DFT results

According to HSE06, the (001) facet of K2IrBr6 (potassium hexabromoiridate(IV)) (C2/m) (slab thickness = 11.9 Å) has an ionization potential of 6.60 eV. At the HSE06 level, In3YLa2S6 (C2/m) shows a calculated band gap of 1.96 eV. At the PET-OMAD-S (machine-learned potential) level, NaGeP (P63mc) (remark: without LO-TO splitting) shows a highest zone-center phonon of 363 cm-1. At the HSE06 level, the (110) facet of BiPbO2Cl (Cmcm) (slab thickness = 10.2 Å) shows a calculated band gap of 3.33 eV. When BiPbO2Cl (Cmcm) is measured, the optical gap is 2.45 eV (at an unstated temperature, by diffuse reflectance, on a powder). At the r2SCAN+D3(BJ) level, a sheet of TaMoS3Se (Cm) (1 layer) shows a density of states within about 0.2 eV of the Fermi level of 0.473 states/eV per atom. According to MS1, the (100) surface of GeSiCSn (Pmm2) (16.2 Å film) has a density of states within about 0.2 eV of the Fermi level of 0.123 states/eV per atom. According to HSE06, Se at the O position (Se_O) (3-fold site) in sodalite-type tetracalcium trialuminate (1 out of 26) has a calculated widest gap near the Fermi level of 4.612 eV and a calculated gap between filled and empty levels of 4.612 eV. At the MACE-MPA-0 (machine-learned potential) level, Ir3Co4 (P-1) shows a bulk modulus of 270 GPa. At the PBEsol level, Sc3FeGa3Sn2 (P-62m) shows a density of states within about 0.2 eV of the Fermi level of 0.341 states/eV per atom, a shear modulus (Hill average) of 47.34 GPa, a Young's modulus (Hill average) of 119.9 GPa, an elastic constant C11 of 129.5 GPa, an elastic constant C12 of 63.06 GPa and an elastic constant C13 of 57.43 GPa. At the DD-r2SCANH+SOC level, CaRe2O8 (calcium perrhenate) (C2/m) shows a calculated band gap of 7.37 eV. According to HSE06, the (11-20) facet of rhombohedral lanthanum cobalt manganite (slab thickness = 8.2 Å) has a calculated band gap of 1.43 eV. According to HLE17, Ga2PdSr (R-3m) has a calculated band gap of 0.00 eV.